Calculated properties

vdW-DF3-opt2 predicts that orthorhombic C2HgN2O2 (Cmce) (at 4.5 GPa) has a calculated smallest valence-to-conduction band gap at the same k-point of 3.471 eV. Experiment gives C2HgN2O2 (Cmce) at ambient pressure an optical gap of 4.4 eV (optical measurement).
HSE06+D3 predicts that monoclinic YAlCl6 (C2) (+2% biaxial strain in (001), no Poisson relaxation) has a calculated smallest valence-to-conduction band gap at the same k-point of 5.889 eV, an energy difference ΔE with respect to the unstrained lattice of 3.661 meV atom⁻¹ and a mean in-plane stress σ_∥ (positive = tensile) of 1.216 GPa.
HSE06+D3 gives α-KrF2 (I4/mmm) (at 1.5 GPa) a calculated smallest valence-to-conduction band gap at the same k-point of 5.455 eV.
DFT-HSE06 predicts that rhombohedral Ge3SbO4F3 (R3) (at the lattice parameters of Ge3PO4F3) has a calculated smallest valence-to-conduction band gap at the same k-point of 3.916 eV.
mBJ gives monoclinic MgHg2Zn3S6 (Cm) a calculated smallest valence-to-conduction band gap at the same k-point of 2.147 eV.
HISS predicts that Li10SiP2Se12 (P42mc) (+1% uniaxial strain along [100], other dimensions held) has a calculated smallest valence-to-conduction band gap at the same k-point of 2.997 eV.
HSE06+D3(BJ) gives triclinic C9H4Cl3IO (P-1) a calculated smallest valence-to-conduction band gap at the same k-point of 4.448 eV and a directional harmonic mean hole mass ⟨1/m_h*⟩⁻¹ of 2.372 m0.
evGW@r2SCAN gives monoclinic Zr4Pt4SnGeSi2 (Pm) a calculated smallest valence-to-conduction band gap at the same k-point of 1.592 eV.
HSEsol predicts that BaCu2O2 (I41/amd) (-1.5% biaxial strain in the (110) plane) has a calculated smallest valence-to-conduction band gap at the same k-point of 2.458 eV.
Hartree-Fock predicts that La2YBiO4Te2 (Amm2) (-3% uniaxial strain along [010], other dimensions held) has a calculated smallest valence-to-conduction band gap at the same k-point of 7.423 eV.
DFT-HSE06 predicts that B6P2AsSb3 (P3m1) has a calculated smallest valence-to-conduction band gap at the same k-point of 1.177 eV and a directional harmonic mean hole mass ⟨1/m_h*⟩⁻¹ of 0.296 m0.
DFT-HSE06 predicts that tetragonal MgHg2ZnTe4 (P-4m2) (uniaxial [001] strain of -0.5%) has a calculated smallest valence-to-conduction band gap at the same k-point of 1.136 eV, a directional harmonic mean hole mass ⟨1/m_h*⟩⁻¹ of 0.191 m0, an energy difference ΔE with respect to the unstrained lattice of 0.073 meV atom⁻¹ and a σ (uniaxial, tension positive) of -0.140 GPa.
evGW0@r2SCAN gives orthorhombic InAl3PAs3 (Pmm2) a calculated smallest valence-to-conduction band gap at the same k-point of 2.100 eV.
B1WC gives trigonal SiC (silicon carbide) (P3m1) (uniaxial [1-100] strain of +2%) a calculated smallest valence-to-conduction band gap at the same k-point of 3.821 eV and a median optical excitation energy of 8.548 eV. In the lab, unstrained SiC (3C, F-43m) shows a smallest direct gap of 6.0 eV (298 K).
r2SCANh gives rhombohedral SnBiSe3 (R-3) (biaxial ε_∥ = +1.6%, (0001) plane) a calculated smallest valence-to-conduction band gap at the same k-point of 0.681 eV.
HSE06+D3 gives monoclinic HfZrTiSe6 (Cm) (uniaxial [100] strain of -1%) a calculated smallest valence-to-conduction band gap at the same k-point of 0.809 eV, an energy difference ΔE with respect to the unstrained lattice of 0.795 meV atom⁻¹ and a σ (uniaxial, tension positive) of -1.184 GPa.
PBEsol0 gives hexagonal Pb3Si3N8 (P-6) (+1.6% biaxial strain in (0001), no Poisson relaxation) a calculated smallest valence-to-conduction band gap at the same k-point of 1.760 eV.
GW (G₀W₀@LDA) gives SrPbTeO6 (P312) a calculated smallest valence-to-conduction band gap at the same k-point of 3.680 eV.
vdW-DF3-opt2 predicts that C20H28F2O4 (P21/c) has a calculated smallest valence-to-conduction band gap at the same k-point of 3.915 eV.
DFT-HSE06 gives In3GaV4O16 (C2) a calculated smallest valence-to-conduction band gap at the same k-point of 3.122 eV.
TPSSh predicts that monoclinic FePtSb6 (C2/m) has a calculated smallest valence-to-conduction band gap at the same k-point of 0.442 eV.
TASK gives monoclinic Sn2Cd4Se3Te3 (Cm) a calculated smallest valence-to-conduction band gap at the same k-point of 1.715 eV.
DFT-PBEsol predicts that rhombohedral SrPdSb2O6 (R3) has a calculated smallest valence-to-conduction band gap at the same k-point of 0.534 eV.
DFT-HSE06 predicts that orthorhombic ZnS (zinc sulphide) (Cmcm) has a calculated smallest valence-to-conduction band gap at the same k-point of 3.278 eV. In experiments on ZnS (cubic, F-43m), the band gap is 3.68 eV (298 K).
DFT-r2SCAN gives HfZr3Se12 (Cm) (-3% uniaxial strain along [010]) a calculated smallest valence-to-conduction band gap at the same k-point of 0.617 eV.
HSE06+D3 gives C6H3I3 (P212121) (at 3 GPa) a calculated smallest valence-to-conduction band gap at the same k-point of 3.761 eV.
HSE06+D3 predicts that rhombohedral ZrTiSe2H2Br2 (R3m) (biaxial ε_∥ = -0.75%, (0001) plane) has a calculated smallest valence-to-conduction band gap at the same k-point of 2.148 eV, an energy difference ΔE with respect to the unstrained lattice of 1.409 meV atom⁻¹ and a mean in-plane stress σ_∥ (positive = tensile) of -1.542 GPa.
N12 gives SrCa2MoN4 (Pmn21) a calculated smallest valence-to-conduction band gap at the same k-point of 2.659 eV.
DFT-r2SCAN gives Rb4Ta3NbO12 (Im-3m) (on the lattice of K4Ta3NbO12) a calculated smallest valence-to-conduction band gap at the same k-point of 2.405 eV.
HISS+SOC predicts that cubic C4H6AuF6N2P (Pa-3) (uniaxial [110] strain of +1%) (remark: doubtful: the cells may differ in a second way, such as a distortion that only some of them made, so their differences needn't come from the stated change) has a calculated smallest valence-to-conduction band gap at the same k-point of 6.047 eV.
HSE06+D3 predicts that triclinic CF5NS2 (P-1) (at 4.5 GPa) has a calculated smallest valence-to-conduction band gap at the same k-point of 4.558 eV.
DFT-HSE06 predicts that cubic Ba2ScAuO6 (Fm-3m) has a calculated smallest valence-to-conduction band gap at the same k-point of 2.896 eV.